{"formula": "Lu2WO6", "sg": "P2/c", "measured": "volume = 11.96 Å³/atom (300 K, diffraction)", "xc": "DFT-r2SCAN", "volume [Å³ per atom]": 12}
{"formula": "La2TlIn", "sg": "P4/mmm", "xc": "DFT-r2SCAN", "theoretical density [g/cm3]": 7.93, "formation energy ΔE_cp relative to the most competing phases [meV atom⁻¹]": 10, "cohesive energy E_c [eV per atom]": 3.68, "DOS at E_F [per eV per atom]": 0.59}
{"formula": "cubic Au7 P1 S6", "sg": "P213", "xc": "DFT-r2SCAN", "theoretical E_g (direct) [eV]": 1.92}
{"formula": "Ca3Ga2Si3O12 garnet", "xc": "an estimate of Ce³⁺'s light (PBEsol ΔSCF and a learned potential's force constants, scaled to measurement)", "estimated E_em (Ce³⁺, 5d→4f) [eV]": 2.50}